Computed values

- rhombohedral In2GaAl2Sb5 (R3m): PBE bulk elastic modulus 42 GPa
- CoPt3Ni2 (P4/mmm): PET-OMat-S (machine-learned potential) bulk elastic modulus 195 GPa
- Li2Ag2SO (Immm): r2SCAN bulk elastic modulus 51 GPa
- orthorhombic Nb2AsP (Imm2): PBEsol bulk elastic modulus 190 GPa
- triclinic Sn2GeSiO8 (P-1): SevenNet-l3i5+D3(BJ) (machine-learned potential) bulk elastic modulus 202 GPa
- In4P3N (P-43m): PBE bulk elastic modulus 69 GPa
- cubic CaTiO3: PBEsol bulk elastic modulus 190 GPa; vs observed: CaTiO3 (orthorhombic perovskite, Pnma): bulk modulus 181 GPa (300 K, high-pressure XRD equation of state)
- orthorhombic Na2AgSb (Cmcm): PBE bulk elastic modulus 25 GPa
- hexagonal TiNbCN (P-6m2): PBEsol bulk elastic modulus 243 GPa
- cubic Sn3SiC4 (P-43m): PBE bulk elastic modulus 143 GPa
- monoclinic Sn2Si3CGe4 (Cm): PET-OMat-S (machine-learned potential) bulk elastic modulus 67 GPa
- orthorhombic HgZn2Se3 (Imm2): Stillinger-Weber (force field) bulk elastic modulus 60 GPa
- ZnCdTe2 (P-4m2): RPBE bulk elastic modulus 34 GPa
- CsCl-type YIn: rVV10 bulk elastic modulus 58 GPa
- rhombohedral ScBiGa2O6 (R3): MACE-MPA-0 (machine-learned potential) bulk elastic modulus 133 GPa
- monoclinic InGa2Al3P6 (Cm): PET-MAD-S 1.6 (machine-learned potential) bulk elastic modulus 76 GPa
- hexagonal Ta5NbN6 (P-62m): PET-OMat-S (machine-learned potential) bulk elastic modulus 310 GPa
- cubic Mo3WO12 (Im-3m): r2SCAN bulk elastic modulus 237 GPa
- cubic Co4Al3Ga (Im-3m): PET-OMat-S (machine-learned potential) bulk elastic modulus 175 GPa
- rhombohedral CdMgZn4O6 (R3): MACE-MPA-0 (machine-learned potential) bulk elastic modulus 114 GPa
- rhombohedral Al5AsSb4 (R3m): PET-OMat-S (machine-learned potential) bulk elastic modulus 51 GPa
- monoclinic Zn3CdS3Se (Cm): PET-OMAD-S (machine-learned potential) bulk elastic modulus 67 GPa
- Hf2SSe3 (Pm): MACE-MPA-0+D3(BJ) (machine-learned potential) bulk elastic modulus 36 GPa
- tetragonal ZrHfCN (I-4m2): PET-OMAD-S (machine-learned potential) bulk elastic modulus 236 GPa
- triclinic SnGeTeSe (P1): PET-OMat-S (machine-learned potential) bulk elastic modulus 29 GPa
- Hf3SnZr4S16 (C2/m): PET-MAD-S 1.6+D3(BJ) (machine-learned potential) bulk elastic modulus 37 GPa
- trigonal AuCuSn2 (P-3m1): PET-OMat-S (machine-learned potential) bulk elastic modulus 74 GPa
- cubic SiGe7 (P-43m): PET-MAD-S 1.6 (machine-learned potential) bulk elastic modulus 65 GPa
- monoclinic SnGeS2Se2 (Pm): PBE+D3(BJ) bulk elastic modulus 38 GPa
- monoclinic Bi3Sb3Se4Te5 (Cm): MACE-MPA-0+D3(BJ) (machine-learned potential) bulk elastic modulus 33 GPa
- cubic CsBa3 (Fm-3m): r2SCAN bulk elastic modulus 6 GPa
- orthorhombic In3Ga2P3As2 (Imm2): PET-MAD-S 1.6 (machine-learned potential) bulk elastic modulus 65 GPa